Computed values

At the r2SCAN+SOC level, Cu1 Ta1 Ti1 (space group P4/nmm) shows a volume of 15.5 Å³ per atom.
Experimentally, Ni3Sn (Pm-3m) has a volume of 13.03 Å³/atom (diffraction). According to DFT-r2SCAN, Cu3Au-type Ni3Sn has a volume of 12.5 Å³ per atom.
At the DFT-PBEsol level, In6 S12 Te1 (space group R-3) shows a volume of 22.5 Å³ per atom.
According to DFT-HSE06, Ba4 Ga1 In5 Si2 (space group Imm2) has a volume of 32.6 Å³ per atom.
According to PET-MAD-S 1.6+D3(BJ) (machine-learned potential), ZrS2 (space group C2/m) has a volume of 23.0 Å³ per atom.
At the DFT-HSE06 level, Pb3 Se4 Sn1 (space group R-3m) ((0001) biaxial strain, ε = -2%) shows a volume of 28.2 Å³ per atom.
At the DFT-r2SCAN level, ScPtPd2 (space group P4/mmm) (at 10 GPa) shows a volume of 14.9 Å³ per atom.
When unstrained GeSe (Pnma) is measured, the volume is 22.91 Å³/atom (diffraction). At the rVV10 level, alpha-germanium selenide (space group Pnma) ((001) biaxial strain, ε = -0.5%) shows a volume of 24.9 Å³ per atom.
According to r2SCAN+rVV10, Pb4 S1 Se2 Te1 (space group R3m) (at a pressure of 2 GPa) has a volume of 28.4 Å³ per atom.
At the DFT-HSE06 level, Sb1 Te5 (space group P2/m) ((001) biaxial strain, ε = +3%) shows a volume of 33.2 Å³ per atom.
At the PET-OMat-S (machine-learned potential) level, TiPtCuIn (space group F-43m) shows a volume of 16.2 Å³ per atom.
According to DFT-r2SCAN, Co1 Cu1 Ta10 (space group C2/m) has a volume of 17.0 Å³ per atom.